We ran PBE on SnTiC2 [R-3m, no. 166] (at 1.5 GPa) and found that its atomic volume is 12.0 Å3/atom.

We ran rSCAN on ordered Sn0.5Ge0.5 [Pmna, no. 53] (under biaxial strain of +0.5% in the (001) plane) and found that its D(E) averaged from about 0.2 eV below to about 0.2 eV above EF is 0.068 states/eV per atom, its energy difference ΔE with respect to the unstrained lattice is 0.406 meV atom⁻¹ and its mean biaxial stress (tension positive) is 0.454 GPa.

When SrAl2HfO6 [R32, no. 155] (at 12 GPa) is calculated with PBE0, the calculated band gap is 6.28 eV.

We ran PBE+D3 on Na4PNBr2 [P3m1] and found that its calculated band gap is 0.00 eV.

We ran PBE on Sr2ZrRuO6 [P4/mmm] (at 4 GPa) and found that its atomic volume is 13.2 Å3/atom.

We ran PET-OMAD-S (machine-learned potential) on HfZrO4 [P-4m2] (-0.5% uniaxial strain along [001]) and found that its lowest zone-center optical phonon frequency (negative if imaginary) is 102.1 1/cm.

When wurtzite MgO [P63mc] (+0.8% uniaxial strain along [0001]) is calculated with r2SCAN, the atomic volume is 11.8 Å3/atom. Experimentally, unstrained MgO (Fm-3m) has a volume of 9.33 Å³/atom (diffraction).

When In6PAs2Sb3 [P3m1, no. 156] is calculated with PBEsol, the elastic modulus C44 is 20.37 GPa, the isotropic Poisson ratio (VRH) is 0.293, the theoretical Vickers hardness (Hv, empirical model) is 3.554 GPa, the longitudinal sound speed in the polycrystalline material is 3.812 km s⁻¹, the polycrystalline transverse sound velocity is 2.061 km s⁻¹ and the Debye temperature from elastic constants is 218.4 K.

When AuIn2 [P-3m1, no. 164] is calculated with PBE, the ΔEf is -0.10 eV atom⁻¹. Experiment gives AuIn2 (Fm-3m) a formation enthalpy of -18 kcal/mol (298.15 K).

We ran PBE on beta-SnF2 [P212121] and found that its directionally averaged hole effective mass (harmonic mean) is 1.622 m_0.

When wurtzite indium monophosphide is calculated with PBE, the atomic volume is 26.3 Å3/atom. When InP (F-43m) is measured, the volume is 25.27 Å³/atom (diffraction).

We ran LDA on TiMnSi2 [Pmn21, no. 31] and found that its net magnetization is 0.20 μB per atom.

We ran PBE+D3(BJ) on a sheet of CdSnBr6 (on the lattice of ZnSnBr6) (remark: doubtful) and found that its directionally averaged hole effective mass (harmonic mean) is 1.486 m_0.

When W5Ir [Cmmm, no. 65] (at 7.5 GPa) is calculated with PBEsol, the a is 3.234 angstrom, the unit-cell parameter c is 4.360 angstrom, the crystal density is 20.22 g/cm^3, the average nearest-neighbor distance is 2.659 angstrom and the average distance from the Ir site to its 14 nearest neighbors is 2.881 angstrom.

We ran PBEsol on SrAl2B2S7 [R32, no. 155] and found that its calculated band gap is 2.39 eV.

We ran PBEsol on a 2D sheet of TiSe2 (titanium(IV) selenide) (at the lattice parameters of GeSe2) and found that its average nearest-neighbor distance is 2.550 angstrom, its thickness d from the bottommost to the topmost atom is 3.017 angstrom and its average distance from the Ti site to its 6 nearest neighbors is 2.550 angstrom.

We ran PET-OMat-S (machine-learned potential) on Cd3ZnTe2Se2 [Cmm2, no. 35] (under biaxial strain of +1% in the (010) plane) and found that its energy difference ΔE with respect to the unstrained lattice is 1.396 meV atom⁻¹ and its mean biaxial stress (tension positive) is 0.708 GPa.

We ran r2SCAN on BaTiTe3 [P63/mmc, no. 194] (under biaxial strain of -2% in the (0001) plane) and found that its a is 7.534 angstrom, its unit-cell parameter c is 6.452 angstrom, its crystal density is 5.947 g/cm^3, its average nearest-neighbor distance is 2.968 angstrom, its shortest center-to-vertex distance in the Te coordination polyhedron is 2.768 angstrom and its distance from Te to its farthest first-shell neighbor is 2.768 angstrom.

When LaPb2 [P6/mmm, no. 191] is calculated with PET-OMat-S (machine-learned potential), the lowest zone-center optical phonon frequency (negative if imaginary) is -46.96 1/cm.

We ran LDA+U on BaHfP2 [R-3m, no. 166] (at 1.5 GPa) and found that its calculated band gap is 0.00 eV.

We ran PBE on TaSiC2 [P3m1, no. 156] and found that its ΔEf is 0.07 eV atom⁻¹.

When A15 Ta3Ge [Pm-3n] is calculated with PET-OMat-S (machine-learned potential), the ΔEf is -0.16 eV atom⁻¹.

We ran PET-OMat-S+D3(BJ) (machine-learned potential) on KLaO2 [R-3m, no. 166] (remark: without LO-TO splitting) and found that its highest phonon wavenumber at q = 0 (without LO–TO splitting) is 413 1/cm.

We ran LDA on alpha-cristobalite GeO2 [P41212] (-1.2% biaxial strain in the (001) plane) and found that its energy difference ΔE with respect to the unstrained lattice is 0.678 meV atom⁻¹ and its mean biaxial stress (tension positive) is -0.599 GPa.

When a 2D sheet of Ca2CuO2Br2 is calculated with PET-OMAD-S (machine-learned potential) (remark: without LO-TO splitting), the highest phonon wavenumber at q = 0 (without LO–TO splitting) is 622 1/cm.

We ran LDA on Ga5AlAs6 [P31m, no. 157] and found that its atomic volume is 22.2 Å3/atom.

When InAlO3 [I4/mcm, no. 140] is calculated with PBEsol (remark: doubtful: it includes the strain energy of another functional's geometry), the ΔEf is -2.16 eV atom⁻¹.

When ordered Mg0.25Zn0.75O [Pmm2, no. 25] is calculated with rigid-ion Morse (force field), the lowest zone-center optical phonon frequency (negative if imaginary) is 97.31 1/cm.

We ran AM05 on LaScN2 [P4/mmm, no. 123] (remark: doubtful: differences from other cells or methods may come from unequal k-meshes, smearings or other settings; without LO-TO splitting) and found that its highest phonon wavenumber at q = 0 (without LO–TO splitting) is 477 1/cm.

When Ag2Mg2CO [R3m, no. 160] (under biaxial strain of +1.6% in the (0001) plane) is calculated with PBEsol, the atomic volume is 15.1 Å3/atom.

We ran GW (G₀W₀@PBE) on TiRuTe [F-43m, no. 216] (at the lattice parameters of TiFeTe) and found that its calculated band gap is 1.20 eV.

We ran GFN1-xTB (tight binding) on InGaPAs [R3m, no. 160] (remark: without LO-TO splitting) and found that its highest phonon wavenumber at q = 0 (without LO–TO splitting) is 318 1/cm.